First-principles data

MoOF4 (space group I4) | GW (G0W0@r²SCAN) | calculated E_g 7.04 eV
Cd3ZnBe2S6 (space group I-42d) | r²SCAN+rVV10 | calculated E_g 2.62 eV
CaPd3Se4 (space group Pm-3n) | r²SCAN | calculated E_g 0.00 eV
BaPbO2 (space group C2/c) | G0W0 with spin-orbit coupling | calculated E_g 2.97 eV
SrAl2C2 (space group P-3m1) | r²SCANh | calculated E_g 1.21 eV
ScZr3N4 (space group Pm-3m) | PBEsol | calculated E_g 0.00 eV
Be2SiO4 (space group R-3) | HSE06 | calculated E_g 7.89 eV; vs measured: band gap 8.5 eV (single crystal, 300 K, estimate from VUV reflection and luminescence excitation spectra)
Au2Al3Bi (space group P-3m1) | r²SCAN | calculated E_g 0.00 eV